Simulation summary

compound; space group; case; method; remark; result; observed
cotunnite-type CaH₂; -; neutral F interstitial defect (Fᵢ), 24-site supercell; PBE0; doubtful; "computed largest eigenvalue gap in the neighborhood of the Fermi level 1.934 eV; computed electronic gap between occupied and empty levels 1.934 eV; net magnetic moment of the simulation cell (spin only) 1 Bohr magnetons; largest local magnetic moment (spin contribution) 0.128 Bohr magnetons"; -
Mg₂STe; P3m1, No. 156; -; HSE06@PBE; -; "computed largest eigenvalue gap in the neighborhood of the Fermi level 2.393 eV; computed electronic gap between occupied and empty levels 2.393 eV"; -
SnSi₅Ge₆; Pmm2, No. 25; -; HSE06@PBE; -; "computed largest eigenvalue gap in the neighborhood of the Fermi level 0.772 eV; computed electronic gap between occupied and empty levels 0.772 eV"; -
Cd₄Hg₂SSe₅; Cm, No. 8; neutral S self-interstitial (Sᵢ), 36-site supercell; HSE; -; "computed largest eigenvalue gap in the neighborhood of the Fermi level 1.111 eV; computed electronic gap between occupied and empty levels 1.111 eV"; -
SnSSe; P3m1, No. 156; P incorporated on the Se sublattice (P_Se) (site 2 of 3), 1-in-12 replacement; HSE; -; "computed largest eigenvalue gap in the neighborhood of the Fermi level 0.616 eV; net magnetic moment of the simulation cell (spin only) 1 Bohr magnetons; largest local magnetic moment (spin contribution) 0.210 Bohr magnetons"; SnSSe (alloy, P-3m1): band gap 1.59 eV (nanostructure, diffuse reflectance)
Al₂NP; R3m, No. 160; -1.5% biaxial strain in the (0001) plane, indexed on the ordered cell; r2SCANh; -; "computed largest eigenvalue gap in the neighborhood of the Fermi level 0.269 eV; computed electronic gap between occupied and empty levels 0.269 eV"; -
gallium aluminum nitride GaAl₃N₄; P4̄3m, No. 215; -; GGA-PBE; -; "computed largest eigenvalue gap in the neighborhood of the Fermi level 3.437 eV; computed electronic gap between occupied and empty levels 3.437 eV"; GaAl3N4 (alloy, P63mc): band gap 5.2 eV (film, doped, 295 K, photoluminescence)
GeSiO4; P21; neutral O vacancy (site 3 of 4), 24-atom cell; PBE+D3; -; "computed largest eigenvalue gap in the neighborhood of the Fermi level 4.434 eV; computed electronic gap between occupied and empty levels 4.434 eV"; -
SiGe5N8; Pm; -; rev-vdW-DF2; -; "computed largest eigenvalue gap in the neighborhood of the Fermi level 2.601 eV; computed electronic gap between occupied and empty levels 2.601 eV"; -
PbCdSeTe; R3m, No. 160; Cl incorporated on the Te sublattice (Cl_Te), 25% Cl-doped; SCAN; -; "computed largest eigenvalue gap in the neighborhood of the Fermi level 0.366 eV; computed electronic gap between occupied and empty levels 0.000 eV"; -
SnGe₃SSe₃; Pm, No. 6; neutral missing Se atom (v_Se) (site 3 of 3), 32-site supercell; rVV10; -; "computed largest eigenvalue gap in the neighborhood of the Fermi level 0.402 eV; computed electronic gap between occupied and empty levels 0.402 eV"; -
Sb₂Se₂Te; -; Br incorporated on the Te sublattice (Br_Te) in a sheet, 1-in-7 replacement; HSE; doubtful: the k-mesh, or the interpolation on it, may be too coarse; "computed largest eigenvalue gap in the neighborhood of the Fermi level 0.925 eV; net magnetic moment of the simulation cell (spin only) 1 Bohr magnetons; largest local magnetic moment (spin contribution) 0.033 Bohr magnetons"; -
Mo2SSe3; P3m1; neutral S interstitial, 24-atom cell; PBE+D3(BJ); -; "computed largest eigenvalue gap in the neighborhood of the Fermi level 0.294 eV; computed electronic gap between occupied and empty levels 0.294 eV"; -
cubic SrTiO₃; Pm3̄m, No. 221; La incorporated on the Sr sublattice (La_Sr), 1-in-8 replacement; GGA-PBE; -; "computed largest eigenvalue gap in the neighborhood of the Fermi level 2.040 eV; computed electronic gap between occupied and empty levels 0.000 eV"; undoped SrTiO3 (Pm-3m): band gap 3.2 eV (298 K)
InGaAlN3; P3m1; B substituting for Al, 1 in 4; HSE06@PBE; -; "computed largest eigenvalue gap in the neighborhood of the Fermi level 1.766 eV; computed electronic gap between occupied and empty levels 1.766 eV"; -
MgScGaO4; Imma; neutral O vacancy (next to 2 Ga, 1 Mg and 1 Sc), 28-atom cell; GGA-PBEsol; -; "computed largest eigenvalue gap in the neighborhood of the Fermi level 2.292 eV; computed electronic gap between occupied and empty levels 2.292 eV"; -